First-principles data

With HISS, we obtain for the (100) face of lanthanum vanadium oxide (LaVO4) in P4/nbm, no. 125 (8.6 Å film) a computed VBM–CBM gap of 5.20 eV. Experiment gives bulk LaVO4 (monoclinic monazite, P21/c) a band gap of 3.5 eV (powder).
With PBEsol, we obtain for the (001) face of Ni2Al5 intermetallic in C2/c, no. 15 (13.2 Å film) a computed VBM–CBM gap of 0.00 eV.
With GW (G0W0@r2SCAN), we obtain for CuMnGaSeS2 in P1 (remark: not the ground state) a computed VBM–CBM gap of 1.24 eV.
Calculations on the (10-11) face of D019 Fe3Ge in P63/mmc, no. 194 (15.1 Å film) with r²SCAN yield a computed VBM–CBM gap of 0.00 eV.
Calculations on a (110) film of platinum palladium telluride (PtPdTe4) (about 12 Å thick (on the ordered crystal's own axes)) with HSE06 yield a computed VBM–CBM gap of 0.00 eV.
Calculations on Ni3Ag3Al2 intermetallic in Pmm2, no. 25 with HSEsol yield a computed VBM–CBM gap of 0.00 eV.
Calculations on Y2PtAl intermetallic in P4/mmm, no. 123 with HSE06 yield a computed VBM–CBM gap of 0.00 eV.
With PBEsol, we obtain for the (11-20) face of magnesium copper phosphide (MgCuP) in P63mc, no. 186 (7.9 Å film) a computed VBM–CBM gap of 0.92 eV.
Calculations on the (110) surface of Sc3In2Te6 in C2/m (5.9 Å film) with HSE06 yield a computed VBM–CBM gap of 0.00 eV.
With HSE06, we obtain for Au3Zn8 intermetallic in C2/m, no. 12 a computed VBM–CBM gap of 0.00 eV.
With HSE03, we obtain for the (110) surface of Y2NiF8 in C2/m (11.0 Å film) a computed VBM–CBM gap of 5.89 eV.
With r²SCAN, we obtain for a (001) film of Nb2Co7 (about 12 Å thick, with Cu for the outermost Co) (remark: doubtful) a computed VBM–CBM gap of 0.00 eV.
Calculations on the (11-20) surface of HfZrBiSb in P-3m1 (6.2 Å film) with HSE12s yield a computed VBM–CBM gap of 0.00 eV.
Calculations on the (110) surface of Mg4Sc5Al in P4/mmm (7.4 Å film) with HSE06 yield a computed VBM–CBM gap of 0.00 eV.
Calculations on the (11-20) face of SrNiCu2 intermetallic in R3m, no. 160 (10.3 Å film) with HSE06 yield a computed VBM–CBM gap of 0.00 eV.
With N12-SX, we obtain for tin silicide (SnSi3) in Imm2, no. 44 a computed VBM–CBM gap of 0.87 eV.